DFT results

In4GeSb2Te (#121); r2SCAN+rVV10; mean atomic volume: 33.5 A^3/atom
Li2MnGeO4 (#31); r2SCAN+U; mean atomic volume: 11.1 A^3/atom
CsLiNp2Se4 (#63); r2SCAN+rVV10; mean atomic volume: 29.3 A^3/atom
Ba2CuZnCr2F14 (C2/c); r2SCAN+U; mean atomic volume: 13.0 A^3/atom
K3Ba2TcO6 (#12); r2SCAN meta-GGA; mean atomic volume: 17.7 A^3/atom
NiPd3 (#139); r2SCAN meta-GGA; mean atomic volume: 14.0 A^3/atom
KScS4 (#125); r2SCAN meta-GGA; mean atomic volume: 21.4 A^3/atom
YIr2P (#141); r2SCAN meta-GGA; mean atomic volume: 17.2 A^3/atom
Y2Ag2Sn (#127); r2SCAN meta-GGA; mean atomic volume: 23.8 A^3/atom
ScNb3Sn2C2 (#156); r2SCAN meta-GGA; mean atomic volume: 16.3 A^3/atom
Na2NdPmTe4 (#10); r2SCAN+rVV10; mean atomic volume: 32.6 A^3/atom
LiNpSn2Cl8 (#2); r2SCAN+U; mean atomic volume: 29.2 A^3/atom
YbMn6Ge6 (#38); r2SCAN meta-GGA; mean atomic volume: 15.6 A^3/atom
Na3Pu2TiS6 (#12); r2SCAN meta-GGA; mean atomic volume: 22.1 A^3/atom
Sr2LaMn2O7 (I4mm); r2SCAN+U; mean atomic volume: 12.5 A^3/atom
Y3NiPd2 (#11); r2SCAN meta-GGA; mean atomic volume: 21.6 A^3/atom
LaY2Sn (Cmcm); r2SCAN meta-GGA; mean atomic volume: 32.8 A^3/atom
HfAuSi (#63); r2SCAN meta-GGA; mean atomic volume: 17.1 A^3/atom
CaPd2Bi3 (#26); r2SCAN+rVV10; mean atomic volume: 24.1 A^3/atom
BaSr2RhO5 (#71); r2SCAN meta-GGA; mean atomic volume: 15.1 A^3/atom
CsIn2NpCl6 (#146); r2SCAN+rVV10; mean atomic volume: 33.7 A^3/atom
NiPt2 (Immm); r2SCAN meta-GGA; mean atomic volume: 14.0 A^3/atom
Sr2Ag3RuO6 (#12); r2SCAN meta-GGA; mean atomic volume: 16.6 A^3/atom
C19H12F4I2O2S (P-1); r2SCAN+rVV10; mean atomic volume: 12.1 A^3/atom
B2 MgTl (#221); r2SCAN meta-GGA; mean atomic volume: 23.9 A^3/atom; vs experimental value: volume = 23.88 Å³/atom (diffraction)
C14H6Cl2CuN2O8 (#2); r2SCAN+rVV10; mean atomic volume: 12.0 A^3/atom
Na2MgMoO4 (#10); r2SCAN+U; mean atomic volume: 11.0 A^3/atom
Ni3RuPt (#2); r2SCAN meta-GGA; mean atomic volume: 12.3 A^3/atom
MgNiAl4 (#63); r2SCAN meta-GGA; mean atomic volume: 16.2 A^3/atom
FrNiGaF6 (#74); r2SCAN+U; mean atomic volume: 15.2 A^3/atom
Co24Pt5 (I-43m); r2SCAN meta-GGA; mean atomic volume: 11.6 A^3/atom
BaPtSn2 (#63); r2SCAN meta-GGA; mean atomic volume: 27.6 A^3/atom